Computed values

Zr2MnCo6Sn3 (space group Immm)
functional: PET-OMat-S (machine-learned potential)
K0: 145 GPa

Sr2Ag (space group I4/mmm), same cell size and shape as Ba2Ag
functional: WC
computed E_gap: 0.0 eV

Mg2PbI6 (space group C2/m)
functional: HSE
computed lowest direct bandgap: 3.836 eV
harmonic mean of the directional hole effective masses: 0.861 m_0

VH4O2Cl2 (space group C2/m)
functional: r²SCAN
remark: not the ground state
formation energy from the elements: -1.3 eV per atom

AlNiCu (space group P4mm)
functional: BEEF-vdW
electronic DOS in a window of about ±0.2 eV centered on the Fermi energy: 0.517 states/eV per atom

KIBr2 (space group P63/mmc)
functional: BEEF-vdW
formation energy from the elements: -1.1 eV per atom

Rb2NaInBr4 (space group P2/m)
functional: TPSSh
computed E_gap: 3.7 eV

half-Heusler LuNiSb (space group F-43m), at 4 gigapascals
functional: r²SCAN
lattice parameter a: 6.152 Å
ρ: 10.14 g/cm³
average nearest-neighbor distance: 2.664 Å
shortest Lu–neighbor distance in the first coordination shell: 2.664 Å
maximum first-shell bond length around lutetium: 2.664 Å
(V − V0)/V0: -3.445 %
expt.: LuNiSb (F-43m) at ambient pressure: a = 6.219 Å (diffraction)